Ge3C (#156) by PBE -> lattice constant a 3.662 Å, lattice constant c 12.23 Å, density 5.375 g/cm³, mean distance to the nearest neighbour 2.166 Å, shortest distance from C to its first shell of neighbours 2.007 Å, longest distance from C to its first shell of neighbours 2.194 Å
Pb2STe (#166) by PBEsol -> volume 29.2 Å³/atom
LaInGa (P-6m2), -1.5% biaxial strain in the (10-10) plane by PET-OMat-S (machine-learned potential) -> energy relative to the unstrained cell 3.862 meV/atom, mean in-plane stress, positive in tension -1.538 GPa
Sn (#194) by PBEsol -> density of states within about 0.2 eV of the Fermi level 0.051 states/eV per atom, shear modulus (Hill average) 22.24 GPa, Young's modulus (Hill average) 56.77 GPa, elastic constant C11 74.27 GPa, elastic constant C12 29.75 GPa, elastic constant C13 22.46 GPa; vs expt.: Sn (body-centred tetragonal, I41/amd): shear modulus = 19 GPa; Sn (tetragonal, I41/amd): Young's modulus = 54.3 GPa (polycrystal)
half-Heusler TiPtSn, (001)-plane biaxial strain: -1.5% by GW (G0W0@PBE) -> calculated smallest direct gap 1.874 eV
wurtzite GaN (#186) by GW (G0W0@PBE) -> calculated smallest direct gap 2.832 eV; vs expt.: band gap = 3.39 eV (300 K)
VCu2Sn (#40) by MACE-MPA-0 (machine-learned potential) -> bulk modulus 107 GPa
delafossite AgTaN2 (R-3m), -1% biaxial strain in the (0001) plane by r2SCAN -> strain normal to the (0001) plane 0.455 %
Cs2Ge2Cl3Br3 (#8) by LDA -> calculated smallest direct gap 0.254 eV
SnCdS2 (#123), uniaxial [100] strain of +3%, laterally clamped by PET-OMAD-S (machine-learned potential) -> energy relative to the unstrained cell 6.009 meV/atom, uniaxial stress, positive in tension 2.865 GPa
ScMoMnCo (#99) by PET-OMat-S (machine-learned potential) -> lowest optical phonon at the zone centre (negative if imaginary) 103.0 cm⁻¹
Dy8MnGa3 (#186) by PBE -> lattice constant a 10.07 Å, lattice constant c 6.881 Å
NdY2O4Cl (#123) by PBE -> largest spin moment on one atom 2.809 μB
hcp Ag (P63/mmc), +2.4% biaxial strain in the (10-10) plane by optB88-vdW -> volume 17.9 Å³/atom; vs expt.: unstrained Ag (P63/mmc): volume = 17.81 Å³/atom (diffraction)
YbMg2Bi2 (P-3m1), +2.4% biaxial strain in the (0001) plane, other dimensions held by SevenNet-0 (machine-learned potential) -> lowest optical phonon at the zone centre (negative if imaginary) 45.88 cm⁻¹
In2PSb (#156), under biaxial strain of +1% in the (0001) plane, other dimensions fixed by MACE-MPA-0 (machine-learned potential) -> energy relative to the unstrained cell 2.217 meV/atom, mean in-plane stress, positive in tension 1.115 GPa
HfZrCu2Si4 (#99), (001)-plane biaxial strain: -2% by PBE -> strain normal to the (001) plane 2.031 %
Sr2HfTiO6 (#38) by SevenNet-0 (machine-learned potential) -> shear modulus (Hill average) 72.92 GPa, Young's modulus (Hill average) 184.5 GPa, Poisson's ratio (Hill average) 0.265, longitudinal speed of sound in a polycrystal 6.095 km/s, transverse speed of sound in a polycrystal 3.446 km/s, elastic Debye temperature 479.7 K
willemite-II Si3N4 by PBEsol -> volume 9.7 Å³/atom; vs expt.: Si3N4 (P63/m): volume = 10.39 Å³/atom (200 K, diffraction)
LiSe2NbO7 (#63) by r2SCAN+D3(BJ) (remark: doubtful) -> mean electron effective mass 1.44 m_e
PbGe7 (#25) by r2SCAN -> lowest optical phonon at the zone centre (negative if imaginary) 42.95 cm⁻¹
ThBi2 (P4/nmm), at 2 GPa by r2SCAN -> volume 31.3 Å³/atom; vs expt.: ThBi2 (P4/nmm) at ambient pressure: volume = 31.27 Å³/atom (diffraction)
Hf3TiS8 (#10), in the Hf3ZrS8 lattice by PBE+D3(BJ) (remark: doubtful) -> mean electron effective mass 0.80 m_e
TaWCo6 (P-6m2), +1.2% uniaxial strain along [11-20] by PBE -> density of states within about 0.2 eV of the Fermi level 0.956 states/eV per atom